Computed values

compound, space group, case, method, remark, result, expt.
TaRu2Ag, Fm-3m, -, DFT-PBEsol, -, DOS within ~0.2 eV of E_F 1.374 states/eV per atom; mean Fermi velocity ⟨v_F⟩ 2.880 10⁵ m/s, -
beta-AlGaO3, -, -, HSE06@PBE, -, theoretical band gap E_g 5.16 eV, "AlGaO3 (alloy, R-3c): band gap 6.45 eV (film, XPS energy-loss onset)"
BST50, P4/mmm, -0.5% uniaxial strain along [001], DFT-PBE, -, volume per atom 12.6 Å³/atom, -
CsKPtF6, F-43m, -, DFT-PBEsol, -, enthalpy of formation -2.16 eV atom⁻¹, -
cubic perovskite strontium titanate, -, -, DFT (LDA), -, mass density 5.291 g/cm3; average nearest-neighbor distance ⟨d_NN⟩ 2.091 Å; unit-cell parameter a 3.862 Å; average distance from the Ti site to its 6 nearest neighbors 1.931 Å, "density 5.1 g/cm³ (cubic, 298 K), a = 3.905 Å"
rubidium auride, Pm-3m, on the lattice of CsAu, DFT-PBE, -, theoretical band gap E_g 0.66 eV, -
HfSn3Se8, P1, -, DFT-PBE, -, DOS within ~0.4 eV of E_F 0.446 states/eV per atom, -
Li3Ag3Sn2, Pmm2, -2% biaxial strain in the (001) plane, DFT-r2SCAN, -, DOS within ~0.2 eV of E_F 0.257 states/eV per atom; energy difference ΔE with respect to the unstrained lattice 4.451 meV per atom; mean in-plane stress (negative in compression) -2.034 GPa, -
GaAl2N3, Cm, -, DFT-PBE, -, shortest Al–X distance (X in the first shell) 1.894 Å; longest Al bond length in the first coordination shell 1.924 Å, -
Ga3AlO6, Cm, -0.5% biaxial strain in the (010) plane, DFT-PBEsol, -, longest O bond length in the first coordination shell 2.066 Å; out-of-plane strain ε_⊥ for the (010) orientation 0.280 %, -
PZT 50/50, I4mm, -, GLLB-SC, -, theoretical band gap E_g 3.98 eV, -
tetragonal lead titanate, P4mm, +1.6% biaxial strain in the (110) plane, PBE0, -, theoretical band gap E_g 3.67 eV, -
γ-silicon nitride, -, -, DFT-PBEsol, -, min. optical phonon freq. at Γ (imag. as negative) 309.4 1/cm; ⟨ε_∞⟩ 5.302; static refractive index n(0) averaged over directions 2.303; double refraction (n_e − n_o) 0.000, "Si3N4 (amorphous): electronic permittivity 3.8, refractive index 2 (transparent range)"
SrMgSi, P4/nmm, -, PET-OMAD-S (machine-learned potential), -, volume per atom 25.1 Å³/atom, -
cubic SrVO3, -, -, DFT-PBEsol, -, K_0 201 GPa, -
NaHF2, R-3m, -, HSE06@PBE, -, theoretical minimum direct band gap 9.147 eV, -
Na6InAuS4, R-3, -, PET-OMat-S (machine-learned potential), -, volume per atom 25.7 Å³/atom, -
Pb2SnSeTe2, P-3m1, -, PET-OMat-S (machine-learned potential), -, enthalpy of formation -0.42 eV atom⁻¹, -
MgZnO2, Pmn21, -, DFT-PBE, -, unit-cell parameter a 3.302 Å; unit-cell edge length b 5.673 Å; unit-cell parameter c 5.243 Å; mass density 4.115 g/cm3; average nearest-neighbor distance ⟨d_NN⟩ 1.990 Å; closest interatomic contact involving zinc 2.002 Å, -
rutile-type tungsten dioxide, -, -, revTPSS, -, DOS within ~0.2 eV of E_F 0.290 states/eV per atom, -
CuCoNi, I4mm, -, EAM (force field), -, G_Hill 70.79 GPa; aggregate Young's modulus Y (VRH) 184.6 GPa; stiffness matrix element C11 278.9 GPa; stiffness matrix element C12 64.75 GPa; stiffness matrix element C13 129.8 GPa; stiffness matrix element C33 207.6 GPa, -
lithium metaborate, P2_1/c, "-2.25% uniaxial strain along [001], other dimensions held", revPBE+D3, -, directionally averaged hole effective mass (harmonic mean) 2.323 mₑ, -
TiSiO4, F-43m, -, DFT-PBEsol, -, CBM effective mass 3.64 mₑ, -
LaCrO3, Pnma, -, PBE0, not the ground state, magnetic moment per atom 0.60 μB/atom, -